{"compound": "(100) GaIn₂PAs₂ surface", "space_group": "I4̄m2", "system": "thickness t = 4.2 Å", "method": "revPBE+D3", "ionization energy [eV]": 5.06}
{"compound": "CrB-type YbSi", "space_group": "Cmcm", "system": "neutral Ar interstitial, 32-atom cell", "method": "DFT-r2SCAN", "remark": "doubtful: the average over energy may be far from the value at the Fermi level itself, and can even change the other way", "mean density of states in a window of roughly ±0.4 eV centred on E_F [states/eV per atom]": 5.380}
{"compound": "TiS", "system": "(101̄0)-oriented film, about 8 Å thick, with tellurium in place of the outermost sulfur", "method": "RPBE", "E_vac − E_F [eV]": 3.88}
{"compound": "Hf₂ZrS₃Se₃", "space_group": "P3m1", "system": "neutral Zr_Hf defect (site 1 of 2), 36-atom host supercell", "method": "r2SCAN+D3(BJ)", "average outward breathing displacement of the defect's nearest neighbours [Å]": 0.022, "greatest distance moved by any host atom [Å]": 0.030}
{"compound": "ordered W₀.₅Mo₀.₅N", "space_group": "R3", "method": "PET-OMat-S (machine-learned potential)", "average volume per atom [A^3/atom]": 10.1}
{"compound": "(110) B2 ScAl surface", "space_group": "Pm3̄m", "system": "thickness t = 16.6 Å", "method": "DFT-PBEsol", "E_vac − E_F [eV]": 3.78}
{"compound": "HfZrS4", "space_group": "P-3m1", "system": "neutral O interstitial, under +1.5% of biaxial strain in the (0001) plane, 24-atom cell, from the pure elements", "method": "SevenNet-l3i5+D3(BJ) (machine-learned potential)", "defect formation energy [eV]": -0.88}
{"compound": "ordered Si₀.₅Ge₀.₂₅Sn₀.₂₅", "space_group": "P4̄m2", "system": "neutral V_Sn defect, 32-atom host supercell", "method": "DFT-PBE", "calculated energy separation between the highest filled and lowest empty states [eV]": 0.000}
{"compound": "(112̄0) TiNbN₂ surface", "space_group": "P6̄m2", "system": "thickness t = 8.8 Å", "method": "DFT-PBE", "remark": "doubtful: the run may have ended in a false, metastable or unconverged electronic or spin state", "magnetic moment per atom [Bohr magnetons per atom]": 0.09}
{"compound": "1T-HfS2", "space_group": "P-3m1", "method": "MACE-MPA-0+D3(BJ) (machine-learned potential)", "average volume per atom [A^3/atom]": 21.6}
{"compound": "corundum-type In₂O₃", "method": "DFT-PBE", "calculated largest spacing between adjacent energy levels near the Fermi level [eV]": 0.939, "calculated energy separation between the highest filled and lowest empty states [eV]": 0.939, "experiment": "optical gap = 3.08 eV (rhombohedral (corundum-type), from the matched diffraction card and hexagonal indexing, powder, UV-visible absorption)"}
{"compound": "TiNbCu2", "space_group": "P2/m", "method": "SevenNet-l3i5 (machine-learned potential)", "E_form [eV atom⁻¹]": 0.03}
{"compound": "α-quartz GeO2", "space_group": "P3221", "system": "neutral Ge vacancy, 27-atom cell", "method": "DFT (LDA)", "total spin moment m_s of the cell [μ_B]": 4, "maximum local spin moment [μ_B]": 0.954}
{"compound": "(100) Sr₂Pt₂Cd surface", "space_group": "Immm", "system": "thickness t = 9.1 Å", "method": "DFT-PBEsol", "mean density of states in a window of roughly ±0.2 eV centred on E_F [states/eV per atom]": 0.451}
{"compound": "(100) NaLaTi₂O₆ surface", "space_group": "I4̄2m", "system": "thickness t = 8.2 Å", "method": "PBEsol+U", "ionization energy [eV]": 6.08}
{"compound": "(010) RuAl₂N₃ surface", "space_group": "Pmmn", "system": "thickness t = 8.3 Å", "method": "DFT-PBEsol", "surface formation energy [J/m²]": 1.41}